At the PET-OMAD-S (machine-learned potential) level, LiCuS (No. 216) (at 12 GPa) shows an average volume per atom of 12.1 Å^3/atom.

According to PBE, ordered Hg₀.₅Zn₀.₅S₀.₅Te₀.₅ (No. 160) (+1.5% [11-20] uniaxial strain, lateral dimensions fixed) has an average nearest-neighbor distance ⟨dNN⟩ of 2.574 Å, a d_min(Te–first shell) of 2.673 Å and a maximum first-shell bond length around tellurium of 2.815 Å.

At the PBEsol level, CsSi (No. 142) ((100) biaxial strain, ε = +0.75%) shows a directionally averaged hole effective mass (harmonic mean) of 1.193 mₑ, a total energy per atom referenced to zero strain of 0.317 meV per atom and an average in-plane normal stress (+ tensile, − compressive) of 0.206 GPa.

At the LDA level, V₂SbTe (No. 187) (remark: not the ground state) shows a net spin moment of 0.73 μB/atom.

According to RPBE, AgInSn (Cm) (-1% biaxial strain in the (010) plane) has an average DOS within approximately ±0.2 eV of the Fermi level of 0.416 states/eV per atom.

At the PBEsol level, Pb₄C₃Ge (No. 38) shows an average volume per atom of 21.6 Å^3/atom.

According to revPBE+D3(BJ), ordered Ga₀.₇₅Al₀.₂₅N (No. 8) (Cm-type order, 42% pairs of dissimilar atoms) has a calculated energy band gap of 2.18 eV. Experimentally, Ga0.75Al0.25N (alloy) has an optical gap of 4.2 eV (film, nanostructure, 10 K, approximate absorption edge, waveguide layer in GaN quantum dot heterostructure, photoluminescence excitation).

According to HSE06@PBE, ordered Ga₁.₅Al₀.₅O₃ (No. 146) ((0001) biaxial strain, ε = +1.6%) has a calculated direct gap Eg,dir of 4.927 eV. When Ga1.5Al0.5O3 (alloy, monoclinic beta, C2/m) is measured, the band gap is 5.15 eV (film, XPS energy loss onset).

At the SevenNet-0 (machine-learned potential) level, TiNiGeSi (No. 31) shows a lowest optical-branch frequency at the BZ center (negative for an imaginary mode) of 71.25 cm^-1.

According to PBE, TiN (in the HfN lattice) has an average nearest-neighbor distance ⟨dNN⟩ of 2.267 Å and an average distance from the Ti site to its 6 nearest neighbors of 2.267 Å.

At the MACE-MPA-0 (machine-learned potential) level, La2MoSbTe2 (P-4m2) (remark: without LO-TO splitting) shows a maximum zone-center phonon frequency (no LO-TO splitting) of 130 cm^-1.

At the rev-vdW-DF2 level, YGe2SbTe5 (P3m1) (at 2 GPa) shows an average volume per atom of 29.0 Å^3/atom.